DFT results

ordered W0.5Mo0.5Al5 (No. 149), under biaxial strain of -2% in the (0001) plane
functional: DFT (PBE)
strain perpendicular to the (0001) plane: 0.842 %

rutile WO2 (No. 136), using the IrO2 cell parameters
functional: HSE06 hybrid DFT
calculated bandgap: 0.00 eV

InBAsSb (Pmm2)
functional: DFT (PBEsol)
lowest zone-centre optic mode frequency (negative when imaginary): 39.21 cm-1

intermetallic NiAl5 (No. 12), [100] axis strained uniaxially by -1.5%
functional: EAM (force field)
E_strain: 1.283 meV per atom
uniaxial tensile stress (negative in compression): -1.848 GPa

WC-type VN (No. 187)
functional: DFT (PBE)
⟨vF⟩: 2.536 10⁵ m/s

AlCo (Pm-3m), on the lattice of TiCo
functional: DFT (PBEsol)
electronic DOS in a window of about ±0.2 eV centered on the Fermi energy: 0.521 states/eV per atom
⟨vF⟩: 2.585 10⁵ m/s
elastic constant C12: 72.77 GPa
elastic constant C44: 102.7 GPa
max. atomic spin moment ms: 0.000 μB

intermetallic CoFe (No. 11)
functional: DFT (PBEsol)
volume: 10.9 Å3/atom
experiment: CoFe (Pm-3m): volume 11.66 Å³/atom (diffraction)

ordered Hf0.5Zr0.5SnSe4, 2D sheet, uniaxial strain εyy = +2.4%, y in-plane and ⊥ shortest lattice vector
functional: DFT (PBEsol)
remark: without LO-TO splitting
highest Γ-point phonon frequency: 230 cm-1

YAlO3 (R32)
functional: MACE-MPA-0 (machine-learned potential)
formation energy per atom: -3.24 eV/atom
experiment: YAlO3 (perovskite, Pnma): formation enthalpy -1813.4 kJ/mol (298 K)

ordered In0.5Ga0.5N (No. 166)
functional: TPSS
remark: doubtful
direction-averaged hole mass mh (harmonic mean): 0.609 mₑ

InBPAs (No. 25)
functional: DFT (PBEsol)
density ρ: 5.133 g/cm^3
nearest-neighbor distance averaged over all atoms: 2.197 Å

ordered Mg0.4Zn0.6O (No. 44), under biaxial strain of +0.5% in the (001) plane
functional: r2SCAN meta-GGA
a-axis lattice constant: 3.245 Å
b: 16.17 Å
c: 4.522 Å
density ρ: 4.546 g/cm^3
nearest-neighbor distance averaged over all atoms: 1.969 Å
minimum distance from Mg to its nearest neighbors: 1.963 Å

intermetallic CaMg2Bi2 (No. 164)
functional: B3LYP
calculated bandgap: 1.72 eV

rutile TiO2 (No. 136), [100] axis strained uniaxially by +2%
functional: DFT (PBE)
calculated direct gap Eg,dir: 1.938 eV
experiment: unstrained TiO2 (rutile, P42/mnm): smallest direct gap 3.2 eV

W3MoGeSi7 (Pm), -1% biaxial strain in the (010) plane
functional: r2SCAN meta-GGA
d_max from Ge to its first coordination shell: 2.647 Å
strain perpendicular to the (010) plane: 0.352 %

Sn2CSi5 (Cmm2), at 4 GPa
functional: r2SCAN meta-GGA
d_max from Sn to its first coordination shell: 2.514 Å
ΔV/V0: -3.992 %

GeC3O8 (No. 5)
functional: GLLB-SC
direction-averaged hole mass mh (harmonic mean): 2.300 mₑ

BaCaLuAsO6 (No. 131), under biaxial strain of +2% in the (001) plane
functional: DFT (PBE)
me*: 0.37 mₑ

Nb2WTiO8 (Pm)
functional: SCAN
electronic DOS in a window of about ±0.4 eV centered on the Fermi energy: 0.452 states/eV per atom

intermetallic Fe5Co3Ni2 (No. 65), under biaxial strain of +1% in the (001) plane
functional: DFT (PBEsol)
total magnetic moment per atom: 1.85 Bohr magnetons per atom

SnGeC14 (Amm2)
functional: SevenNet-0 (machine-learned potential)
formation energy per atom: 0.80 eV/atom

BaSnZrTiO6 (No. 216)
functional: DFT (PBEsol)
density ρ: 6.167 g/cm^3
nearest-neighbor distance averaged over all atoms: 2.155 Å
a-axis lattice constant: 8.087 Å
average distance from the Sn site to its 12 nearest neighbors: 2.860 Å

Au2Mg (I4/mmm)
functional: DFT (PBEsol)
remark: without LO-TO splitting
highest Γ-point phonon frequency: 234 cm-1

ordered Ba0.5Sr0.5TiO3 (No. 99), under biaxial strain of -1% in the (110) plane
functional: DFT (PBEsol)
calculated bandgap: 1.84 eV
experiment: Ba0.5Sr0.5TiO3 (alloy, Pm-3m): band gap 3.46 eV (film, optical absorption edge)